Computed values

compound; space group; system; functional; remark; result; lab value
Sc2InAl3Cu3O12; Cm; -; r2SCAN meta-GGA; -; "calculated density 4.855 g/cm^3; average nearest-neighbor distance 1.918 angstrom; lattice parameter a 5.655 angstrom; lattice constant b 9.783 angstrom; unit cell dimension c 8.473 angstrom; lattice parameter β (conventional cell) 102.8 °"; -
α-cristobalite silica; P41212; -0.5% [001] uniaxial strain; non-SCC DFTB (tight binding); -; "strain-induced change in total energy 0.040 meV per atom; uniaxial stress σ (positive in tension) -0.185 GPa"; -
ScGe2TaO6; Fm-3m; -; DFT (PBE); -; calculated energy gap 1.59 eV; -
ordered HgSe0.4Te0.6; I-4m2; -; PBE0; -; calculated energy gap 0.37 eV; -
zirconium disulfide; -; 2D slab, in-plane strain: -0.75%, biaxial; r2SCAN meta-GGA; -; electron affinity (EA) 5.27 eV; -
ordered Sn0.625Ge0.375O; Cm; at a pressure of 0.5 GPa; HSE06@PBE; doubtful: the cell's symmetry or starting geometry may have kept it from a lower structure; calculated energy gap 2.08 eV; -
hafnium silicate; F-43m; at a pressure of 1.5 GPa; HSE06@PBE; -; calculated Eg^dir 6.439 eV; -
CuAu-ordered In0.5Ga0.5Sb; P-4m2; -; r2SCAN+D3(BJ); -; "S-wave velocity of the polycrystalline material 2.194 km s⁻¹; Debye temperature from elastic constants 230.2 K"; -
HfPtSe4; P2/m; under biaxial strain of -1.5% in the (100) plane; PET-OMat-S+D3(BJ) (machine-learned potential); -; V/N 22.3 Å³ per atom; -
Ag2HgI4; I-4; +2.4% biaxial strain in the (001) plane, other dimensions held; PBE+D3(BJ); -; calculated Eg^dir 1.244 eV; Ag2HgI4 (I-4): band gap 2.45 eV (nanostructure, diffuse reflectance)
Ga5AlBi6; Cm; -; PET-OMat-S (machine-learned potential); -; V/N 33.9 Å³ per atom; -
Ca2HfVO6; P4/mmm; -; r2SCAN meta-GGA; doubtful; net spin moment 0.10 Bohr magnetons per atom; -
HfSnS4; Imma; -; PBE0@PBE; -; calculated energy gap 1.69 eV; -
ordered Cd0.25Zn0.75Te; P3m1; +0.5% [0001] uniaxial strain; Stillinger-Weber (force field); -; "strain-induced change in total energy 0.135 meV per atom; uniaxial stress σ (positive in tension) 0.295 GPa"; -
NiCuAl2; P4/mmm; -1.5% biaxial strain in the (110) plane; DFT (PBE); -; lowest zone-center optical phonon frequency (negative if imaginary) 142.8 cm^-1; -
Co2Ni2SiGe; P-6m2; at 4 GPa; DFT (PBE); -; dilatation ΔV/V -1.902 %; -
LaMnAu2; P4/mmm; +2% biaxial strain in the (001) plane; r2SCAN meta-GGA; -; net spin moment 1.05 Bohr magnetons per atom; -
bcc cesium; -; -0.8% [001] uniaxial strain; DFT (PBEsol); -; "DOS within ~0.2 eV of EF 1.281 states/eV per atom; Fermi velocity averaged over the Fermi surface 5.321 10⁵ m/s"; -
ordered Ge0.5Si0.5O2; I41md; -1% [110] uniaxial strain; DFT (PBEsol); -; calculated Eg^dir 3.049 eV; -
cuprite (cuprous oxide); -; under biaxial strain of -0.75% in the (001) plane; TASK; -; calculated Eg^dir 0.976 eV; unstrained Cu2O (Pn-3m): band gap 2.0 eV (0 K)
Ruddlesden-Popper Sr2HfO4; I4/mmm; -; DFT (PBE); doubtful: it includes the strain energy of another functional's geometry; E_form -3.19 eV/atom; -
MnFeW2O8; C2/m; -; r2SCAN meta-GGA; -; calculated E_CBM − E_VBM over the mesh k-points only (may exceed the true Eg, taken as 0 if below 0.1 eV) 0.00 eV; -
GaAlNAs; P3m1; under biaxial strain of -1.6% in the (0001) plane; DFT (PBEsol); -; "DOS within ~0.2 eV of EF 0.155 states/eV per atom; strain-induced change in total energy 5.565 meV per atom; average in-plane stress (tensile positive) -3.177 GPa"; -
Cu8ZnCdO10; R-3m; -; MACE-MPA-0 (machine-learned potential); -; E_form -0.65 eV/atom; -